[SCAN] CsCl-type AlRh, at the lattice parameters of FeRh (remark: doubtful): mean density of states in a window of roughly ±0.2 eV centred on EF = 0.226 states/eV per atom, Fermi-surface average of vF = 6.050 10⁵ m/s
[DFT-PBEsol] tetragonal Sr₂SnTiO₆ (No. 87): lowest q = 0 optical phonon frequency ν_opt (minus sign if imaginary) = -40.89 cm⁻¹, average electronic part of the relative permittivity = 4.986, static refractive index n(0) averaged over directions = 2.233, ne − no = 0.019
[DFT (LDA)] cubic GeI₄ (No. 215): lowest q = 0 optical phonon frequency ν_opt (minus sign if imaginary) = 40.78 cm⁻¹
[HSEsol] CsGeI2Br (Pmmm), at 0.5 GPa: calculated bandgap energy = 2.1 eV
[HSE06@PBE] monoclinic KLaSiS₄ (No. 11), uniaxially strained by -0.5% along [100]: calculated bandgap energy = 3.8 eV
[DFT (LDA)] orthorhombic ordered Ga₀.₂₅Al₀.₇₅N (No. 26), Pmc21-ordered, unlike-pair fraction 42% (remark: doubtful: it includes the strain energy of another functional's geometry): ΔHf = -1.5 eV atom⁻¹
[DFT-r2SCAN] hexagonal InScO₃ (No. 194) (remark: doubtful: it includes the strain energy of another functional's geometry): ΔHf = -2.8 eV atom⁻¹
[PBE0@PBE] cubic ZrO₂ (No. 225): calculated Eg^dir = 6.511 eV; vs observed: ZrO2 (monoclinic, P21/c): smallest direct gap 5.3 eV (electron energy loss spectroscopy)
[DFT-PBEsol] PtMg2 (Fm-3m): density = 6.741 g/cm3, mean nearest-neighbor separation = 2.691 angstrom, lattice parameter a = 6.216 angstrom, avg. NN distance at the Mg site (4 neighbors) = 2.691 angstrom
[SevenNet-0 (machine-learned potential)] rhombohedral Cd₂Ge₂N₃Br₃ (No. 146): ΔHf = 0.0 eV atom⁻¹
[DFT-PBE] trigonal CoGe (No. 164): mean density of states in a window of roughly ±0.2 eV centred on EF = 0.818 states/eV per atom, spin polarisation in the vicinity of the Fermi level = -44.37 %, maximum atom-resolved spin moment = 1.872 μ_B
[DFT-PBE] orthorhombic ordered Hf₀.₂₅Zr₀.₇₅S₂ (No. 47): average volume per atom = 20 A^3/atom
[DFT-PBEsol] monoclinic GeC₃O₈ (No. 5), uniaxially strained by +1% along [100]: orientationally averaged effective hole mass (harmonic average) = 2.030 mₑ, strain energy Es = 0.250 meV/atom, stress along the uniaxial loading direction (positive for tension) = 1.294 GPa
[r2SCAN+D3(BJ)] trigonal VGe₂Sb (No. 156), at 6 GPa: lattice parameter a = 3.783 angstrom, unit-cell edge length c = 19.74 angstrom, density = 6.476 g/cm3, mean nearest-neighbor separation = 2.542 angstrom, shortest center-to-vertex distance in the Ge coordination polyhedron = 2.431 angstrom, distance from germanium to the furthest atom in its first coordination sphere = 2.790 angstrom
[DFT-PBE] monoclinic ordered CrHf₀.₅Ti₀.₅N₂ (No. 10): average volume per atom = 10 A^3/atom
[DFT-PBEsol] monoclinic Mg₂Cd₂CaZnS₆ (No. 8): calculated bandgap energy = 2.1 eV